Simulation summary

At the r2SCAN level, KNp2O7 (Cmcm) shows a volume per atom of 15 Å³ per atom.
At the HSE06 level, LiNbO3 (lithium metaniobate) (C2/m) shows a calculated E_g of 4.5 eV. Experimentally, LiNbO3 (R3c) has an optical gap of 3.95 eV (taking the gap as indirect, at an unstated temperature, by optical absorption, on a near-stoichiometric single crystal).
According to r2SCAN+rVV10, RbN3 (rubidium azide) (R-3m) has a calculated density of 2.32 g cm⁻³, an energy relative to competing phases of 50 meV per atom and a cohesive energy of 3.99 eV atom⁻¹. Experiment gives RbN3 (I4/mcm) a density of 2.788 g/cm³ (293 K).
At the r2SCAN level, ReRuSiP (Pmc21) shows a shear modulus μ of 125 GPa and an E of 319 GPa.